Task: estimate the HISS result for LaY5Mo2O12 (P1).
Answer: largest spin moment on one atom 2.032 μB and energy of mixing from Y3MoO6 and La3MoO6 in the R-3 structure 7.608 meV/atom

Task: estimate the HSE06 result for GdScO<sub>2</sub> (R-3m).
Answer: largest spin moment on one atom 6.846 μB

Q: What does HSE06 give for CaVO<sub>3</sub> (R3c) (on the lattice of CaNbO3)?
A: The largest spin moment on one atom is 0.820 μB.

Task: estimate the HSE06+D3(BJ) result for WV2S2Se4 (Cm) (on the lattice of WMo2S2Se4).
Answer: largest spin moment on one atom 1.317 μB

Q: What does HSE06 give for Li<sub>2</sub>CrOF<sub>5</sub> (Cm)?
A: The largest spin moment on one atom is 1.038 μB.

Q: What does rMS-RPBEl give for wolframite-type NiMoO<sub>4</sub> (+2.4% uniaxial strain along [100]) (remark: not the ground state)?
A: The largest spin moment on one atom is 1.642 μB.
Experiment gives unstrained NiMoO4 (C2/m) an ordered moment of 1.45 μB (for Ni, 1.5 K, neutron powder diffraction).

Task: estimate the BEEF-vdW result for Li<sub>2</sub>ReBr<sub>4</sub>Cl<sub>2</sub> (P-1) (remark: not the ground state).
Answer: largest spin moment on one atom 2.348 μB

Q: What does TASK give for TiV<sub>2</sub>MoO<sub>6</sub> (R3) (remark: doubtful)?
A: The largest spin moment on one atom is 2.189 μB.

Q: What does r2SCAN+rVV10 give for NiSnO<sub>3</sub> (R-3)?
A: The largest spin moment on one atom is 1.695 μB.

Q: What does PBEsol give for FeAuF<sub>6</sub> (R-3) (-1.6% biaxial strain in the (10-10) plane)?
A: The largest spin moment on one atom is 3.483 μB, the energy relative to the unstrained cell is 1.144 meV/atom and the mean in-plane stress, positive in tension is -0.779 GPa.

Task: estimate the HSE06 result for NiY2GeO6 (R-3).
Answer: largest spin moment on one atom 1.737 μB

Task: estimate the PBEsol result for CaInVF<sub>6</sub> (P312).
Answer: largest spin moment on one atom 1.621 μB